Computed values

ZnIn2Se4 in R3m, +3% biaxial strain in the (0001) plane, other dimensions held by vdW-DF2 → strain energy 13.74 meV atom⁻¹, mean in-plane normal stress in the tension-positive convention 2.326 GPa
V3WC4 in P4/mmm by hybrid DFT (HSE06) (remark: doubtful) → Hill shear modulus 250.2 GPa, VRH Young's modulus 609.0 GPa, stiffness matrix element C33 736.8 GPa, Poisson's ratio (Voigt–Reuss–Hill average) 0.217, isotropic aggregate V_P 8.904 km/s, polycrystalline transverse sound velocity 5.351 km/s
hexagonal lithium peroxide, -4.5% biaxial strain in the (10-10) plane by DFT (PBEsol) → volume per atom 7.4 A^3/atom; vs expt.: unstrained LiO (P63/mmc): volume 8.37 Å³/atom (diffraction)
AuAgBr5 in C2/m, +1.6% biaxial strain in the (100) plane by rev-vdW-DF2 → volume per atom 32.2 A^3/atom
HfNbTaTiC4 in P-1 by HSE12 → density of states N(E) averaged over approximately E_F ± 0.4 eV 0.215 states/eV per atom
D022 TaPd3 in I4/mmm, at 10 GPa by DFT (r2SCAN) → a-axis length 3.851 angstrom, lattice parameter c 7.909 angstrom, theoretical density 14.16 g/cm³, mean nearest-neighbour distance 2.723 angstrom, shortest bond length from Ta to its first coordination sphere 2.723 angstrom, maximum distance from Ta to its first-shell neighbors 2.760 angstrom; vs expt.: TaPd3 (TiAl3 type (DO22), I4/mmm) at ambient pressure: a = 3.89 Å
Hf2N2Se in P6_3/mmc by hybrid DFT (HSE06) → calculated band gap E_g 1.42 eV
C5H8NO3PS in P2_1/c, at 4.5 GPa by DD-r2SCANH → calculated band gap E_g 5.24 eV
LiZn4As3 in R-3m by hybrid DFT (HSE06) → calculated smallest direct gap 0.844 eV
Cr2AgS4 in Fd-3m, spins up-up-down-down by mBEEF → largest local magnetic moment (spin contribution) 2.925 μB, E − E(FM start) 108.4 meV per Cr atom
YScNb2Si2 in Ima2 by DFT (r2SCAN) → E_form -0.69 eV/atom
americium oxybromide (AmOBr), nanosheet by PBEsol+U → E_vac − E_VBM 6.48 eV